Compound & Symmetry & System & Method & Remark & Result & expt. \\
\hline
RbBa$_3$O$_2$ & Cmcm, #63 & (130) slab & DFT (r2SCAN) & - & work function 2.26 eV & - \\
BeAl$_2$O$_4$ (beryllium aluminum oxide) & Pnma, #62 & temperature: 300, grain: 20 & Boltzmann equation in the hybrid HSE06 & - & mean lattice thermal conductivity at 300 K by the Boltzmann equation in HSE06 28.66 W/(m K); lattice thermal conductivity in its worst direction at 300 K by the Boltzmann equation in HSE06 20.63 W/(m K); ratio of the best direction's lattice thermal conductivity to the worst's at 300 K by the Boltzmann equation in HSE06 1.69; mean width of the phonons, as a share of their frequency, at 300 K by the Boltzmann equation in HSE06 0.64 %; share of the lattice thermal conductivity that is tunnelling between modes at 300 K by the Boltzmann equation in HSE06 2.60 %; mean lattice thermal conductivity in HSE06 at 300 K in grains of 20 nm 9.8 W/(m K) & thermal conductivity = 0.23 W/(cm K) (alexandrite, 300 K) \\
Tl$_2$PdAs$_4$Se$_6$S$_2$ & P$\bar{1}$, #2 & temperature: 300 & r2SCAN+rVV10 & - & lattice thermal conductivity in its best direction at 300 K by the Boltzmann equation in r2SCAN 0.64 W/(m K); mean lattice thermal conductivity with one isotope of each element at 300 K by the Boltzmann equation in r2SCAN 0.46 W/(m K); share of the heat-carrying phonons' scattering that is by four-phonon collisions at 300 K by the Boltzmann equation in r2SCAN 16.3 %; free path beyond which half of the heat is carried at 300 K by the Boltzmann equation in r2SCAN 7.8 nm; lattice thermal conductivity along a at 300 K by the Boltzmann equation in r2SCAN 0.64 W/(m K); lattice thermal conductivity along b at 300 K by the Boltzmann equation in r2SCAN 0.40 W/(m K) & - \\
Hf6Fe16Ga7 & I4/mmm & - & DFT (r2SCAN) & - & formation energy -0.19 eV/atom & - \\
Sb2Te3 & Pnma & no spin & r2SCAN+rVV10 & - & density 6.18 g/cm³; cohesive energy 2.72 eV/atom & Sb2Te3 (R-3m): density = 6.29 g/cm³ (solid at its melting point), cohesive energy = 2.53 eV per atom (heats of formation) \\
CuHgInTe$_3$ & P2$_1$, #4 & - & hybrid DFT (HSE06) & - & formation energy -0.37 eV/atom & - \\
V$_6$GeAs & Pm$\bar{3}$, #200 & spin-orbit: if heavy & anisotropic Eliashberg theory in r2SCAN & - & superconducting temperature by anisotropic Eliashberg theory in r2SCAN, with any correction for spin-orbit coupling 14.3 K & - \\
Li2Bi2Nb2O9 & P-3c1 & - & hybrid DFT (HSE06) & - & volume 15.1 Å³/atom & - \\
V$_2$P$_3$ & C2/m, #12 & - & DFT (r2SCAN) & - & volume 13.2 Å³/atom & - \\
GaSO3Cl2F & Cm & - & the Bethe-Salpeter equation for an X-ray absorption spectrum (on r2SCAN's bands) & - & cross-section at the first peak of the F K edge by the Bethe-Salpeter equation 3.08 Mb & - \\
GaSbSe & Pnma, #62 & wavelength: 980, thickness: 1000, diameter: 20, bias: 1, gap: HSE06, bands: hse06 & a photodiode's simulation (drift-diffusion, with HSE06's gap and carriers and r2SCAN+rVV10's spectrum) & for evenly absorbed light, since the calculation absorbs none & photodiode bandwidth 16.84 GHz; saturation current density 2288.1 A/cm² & - \\
Bi$_2$O$_2$(TeO$_3$) & P1, #1 & - & hybrid DFT (HSE06) & - & theoretical least direct gap 3.16 eV; theoretical band gap with spin-orbit coupling 3.10 eV & Bi2O2(TeO3) (Aem2): band gap = 3.21 eV \\